DFT results

formula	symmetry	system	theory	result	expt.
CrS	Fm3̄m	-	r2SCAN	magnetization M 0.00 μB per atom	-
ZnTe	P6₃/mmc	-	PBE	average volume per atom 30.6 Å³ per atom	ZnTe (F-43m): volume = 28.22 Å³/atom (diffraction)
Ti8Ge	P-62m	-	r2SCAN	magnetization M 0.02 μB per atom	-
CsPt₂In	I4̄2d	-	r2SCAN	formation enthalpy 0.17 eV/atom	-
K2AuP	Cmcm	-	HSE06	formation enthalpy -0.52 eV/atom	-
CoMnF₆	P1̄	transition: Curie	r2SCAN+U fit to orders, Monte Carlo	Curie temperature from exchange parameters fitted to energies of magnetic configurations 161 K	-
CrVO4-type VPO₄	Cmcm	-	PBE	volumetric mass density 3.66 g cm⁻³; energy relative to the most stable decomposition products -6 meV atom⁻¹; crystal binding energy relative to isolated atoms 5.77 eV/atom	-
La₂Co₂O₅	Pnma	-	r2SCAN+U	average volume per atom 13.8 Å³ per atom	-